Computed values

Within DFT-r2SCAN, YbRbSSe (R3m) is found to have a calculated electronic band gap of 0.0 eV.
NiIr (P4/mmm) (m/n superlattice, m = 1, n = 1) was studied in DFT-PBEsol, where its D(E) averaged from about 0.4 eV below to about 0.4 eV above EF equals 1.428 states/eV per atom.
CsRbO₂ (Pmmm) (m/n superlattice, m = 2, n = 2) was studied in DFT-PBE, where its calculated electronic band gap equals 1.8 eV.
Fe₄NiPtB₆ (Amm2) (m/n superlattice, m = 1, n = 1) was studied in DFT-PBE (remark: doubtful: the average over energy may be far from the value at the Fermi level itself, and can even change the other way), where its D(E) averaged from about 0.4 eV below to about 0.4 eV above EF equals 0.549 states/eV per atom and its degree of spin polarisation around EF equals -25.11 %.
Within DFT-PBE, Zn₂C₂Co₃Ni₃ (R3̄m) (m/n superlattice, m = 1, n = 1) is found to have an E_form of -0.1 eV per atom.
Ti₂CuRuNi₂Al₂ (P4mm) (m/n superlattice, m = 1, n = 1) was studied in DFT-PBE, where its mass density equals 6.606 g/cm^3, its mean nearest-neighbor separation equals 2.573 angstrom, its a-axis length equals 3.010 angstrom, its lattice parameter c equals 11.98 angstrom, its mean bond length at the Ru site for 14-fold coordination equals 2.767 angstrom and its mean bond length at the Cu site for 14-fold coordination equals 2.809 angstrom.
Mg₃In₃SiGe (P1) (m/n superlattice, m = 2, n = 2) was studied in RPBE, where its E_form equals 0.0 eV per atom.
YScAlN3 (P2/m) (1 + 1 superlattice) was studied in DFT-PBEsol, where its cell volume per atom equals 11 A^3/atom.
BaPtAl (P-6m2) was studied in DFT-PBEsol, where its D(E) averaged from about 0.4 eV below to about 0.4 eV above EF equals 0.781 states/eV per atom.
Within DFT (LDA), a 2D form of SnS₂ is found to have a conduction band minimum below the vacuum level of 5.5 eV.
Within rev-vdW-DF2, MoVS₄ (P6̄m2) is found to have an a-axis length of 3.164 angstrom, a lattice parameter c of 12.07 angstrom, a mass density of 4.367 g/cm^3, a mean nearest-neighbor separation of 2.379 angstrom and a mean bond length at the S site for 3-fold coordination of 2.379 angstrom.
Within DFT-PBEsol, In₂PSb (P4̄m2) is found to have a θD^el of 229.4 K.
CsRbSe (P4/nmm) (1 + 1 superlattice) was studied in DFT-PBE, where its calculated electronic band gap equals 1.8 eV.
A sheet of MgI2 (two layers, parallel, I over Mg) was studied in DFT-HSE06, where its IP equals 7.0 eV.
SnSi₂ (I4₁/amd) was studied in DFT-PBEsol, where its E_form equals 0.1 eV per atom.
A 2D form of LuTlPI (2L, θ = 180°, Tl atop Lu) was studied in DFT-r2SCAN, where its calculated electronic band gap equals 1.8 eV.
Within PBE+D3(BJ), a sheet of SnSb2Se2Te2 (two layers, turned 180°, Te over Se) is found to have an a-axis length of 4.170 angstrom, a mean nearest-neighbor separation of 2.924 angstrom, an out-of-plane distance between the outermost atoms of 24.14 angstrom and an interlayer separation d (center to center) of 13.53 angstrom.
Within r2SCAN+SOC, Au2CuPdIn3Sn (Pm) (2 + 2 superlattice) (remark: doubtful: it includes the strain energy of another functional's geometry) is found to have an E_form of -0.2 eV per atom.
Within GFN1-xTB (tight binding), zinc-blende GaP (F4̄3m) is found to have a cell volume per atom of 23 A^3/atom. Measurements on it find a volume of 20.24 Å³/atom (diffraction).
MgCdZn₂O₄ (P3m1) (m/n superlattice, m = 1, n = 1) was studied in DFT-PBE, where its mh* (harmonic average over directions) equals 0.530 m0.
Within DFT-PBE, CsLaHf2O6 (Amm2) (remark: doubtful) is found to have a mh* (harmonic average over directions) of 1.487 m0.
Within DFT-HSE06, a 2D form of BiSbSeTe₂ (2L, parallel, top-layer Te over bottom-layer Se) (remark: doubtful) is found to have an IP of 5.0 eV.
wurtzite InSb was studied in DFT-PBEsol, where its mean nearest-neighbor separation equals 2.810 angstrom, its a-axis length equals 4.581 angstrom, its lattice parameter c equals 7.538 angstrom and its mean bond length at the In site for 4-fold coordination equals 2.812 angstrom. Experimentally, InSb (P63mc) has a = 4.571, c = 7.522 Å (nanostructure, X-ray diffraction).
Within revPBE, Pd2GeSi (Pmn21) (remark: doubtful: it includes the strain energy of another functional's geometry) is found to have an E_form of -0.5 eV per atom.